According to PBEsol, MnS [Cmc21] (+1.5% shear strain between [100] and [010]) (remark: doubtful) has a mean electron effective mass of 1.31 m_e.

At the PBE level, K2ClF [P4/mmm] shows a density of 2.020 g/cm³, a mean distance to the nearest neighbour of 3.009 Å, a lattice constant a of 4.257 Å, a lattice constant c of 6.017 Å and a mean distance from the K site to its 6 nearest neighbours of 3.010 Å.

According to LDA, Ge8Si7C [Cm] has a volume of 19.4 Å³/atom.

According to PBE, Co3Al4 [C2/m] has a volume of 14.2 Å³/atom.

At the LDA level, WTi3Si4 [Pmm2] shows a density of states within about 0.2 eV of the Fermi level of 0.530 states/eV per atom.

According to PBE, VNbSi2 [Pmmm] (on the lattice of ZrNbSi2) has a density of states within about 0.2 eV of the Fermi level of 0.762 states/eV per atom and a mean Fermi velocity of 4.661 10⁵ m/s.

According to SCAN, cubic perovskite CaSnO3 has a volume of 12.9 Å³/atom. When it is measured, the volume is 12.28 Å³/atom (diffraction).

At the Stillinger-Weber (force field) level, CdHg4STe4 [Imm2] shows a shear modulus (Hill average) of 16.78 GPa and a Young's modulus (Hill average) of 44.83 GPa.

At the PET-OMAD-S (machine-learned potential) level, rhombohedral BaTiO3 (+3% biaxial strain in the (0001) plane) shows a volume of 13.4 Å³/atom. Experiment gives unstrained BaTiO3 (R3m) a volume of 12.85 Å³/atom (diffraction).

At the LDA level, a two-dimensional structure of TiSnSe4 (-1.5% biaxial strain in its plane) shows a work function of 5.64 eV.

According to PET-OMAD-S (machine-learned potential), GeSi4 [R-3m] has a formation energy of 0.01 eV/atom.

According to PBEsol, HfTiNbN3 [P-3m1] (+1.5% uniaxial strain along [0001]) has a density of states within about 0.4 eV of the Fermi level of 0.398 states/eV per atom, an energy relative to the unstrained cell of 2.284 meV/atom and a uniaxial stress, positive in tension of 4.575 GPa.

According to MACE-MPA-0 (machine-learned potential), a two-dimensional structure of PtPdSe2S2 (+0.5% uniaxial strain along a shortest lattice vector) has an energy relative to the unstrained cell of 0.254 meV/atom and a uniaxial stress, positive in tension of 0.298 N/m.

According to PBE+D3(BJ), W3MoS8 [Pmm2] has a lattice constant a of 3.153 Å, a lattice constant b of 12.12 Å, a lattice constant c of 5.461 Å, a density of 7.197 g/cm³, a mean distance to the nearest neighbour of 2.404 Å and a shortest distance from W to its first shell of neighbours of 2.399 Å.

At the SevenNet-l3i5 (machine-learned potential) level, Zn2FeSi [Fm-3m] (remark: not the ground state) shows a volume of 14.2 Å³/atom.

According to r2SCAN, Sn7Ge2Si7 [P3m1] (at 3 GPa) has a change in volume of -4.365 %.